Calculated properties

* rhombohedral Sc₃Ag₃VTe₈ in #166, P = 6 GPa: PBEsol lattice constant a 7.686 Å, c-axis lattice parameter 21.08 Å, mass density 7.068 g/cm^3, ⟨dNN⟩ 2.787 Å, shortest Ag–neighbor distance in the first coordination shell 2.837 Å, longest Ag bond length in the first coordination shell 2.851 Å
* rhombohedral ordered Sn₀.₁₈₇₅Ge₀.₄₃₇₅Si₀.₃₇₅ in #160: r2SCAN lattice constant a 4.071 Å, c-axis lattice parameter 79.82 Å, mass density 4.493 g/cm^3, ⟨dNN⟩ 2.455 Å
* monoclinic C₃H₆N₂S in #14: r²SCAN+D3(BJ) lattice constant a 5.870 Å, unit cell dimension b 14.66 Å, c-axis lattice parameter 10.91 Å, mass density 1.536 g/cm^3, ⟨dNN⟩ 1.163 Å, angle between the a and c axes of the conventional cell 109.8 degrees [observed: a = 5.898 Å (single crystal, 120 K, single-crystal X-ray diffraction, on the paper's own axes)]
* orthorhombic ordered Ga₀.₈Al₀.₂P₀.₄As₀.₆ in #44, -2.4% (010) biaxial strain: r2SCAN lattice constant a 3.855 Å, unit cell dimension b 4.008 Å, c-axis lattice parameter 27.20 Å, mass density 4.684 g/cm^3, ⟨dNN⟩ 2.375 Å, shortest Ga–neighbor distance in the first coordination shell 2.343 Å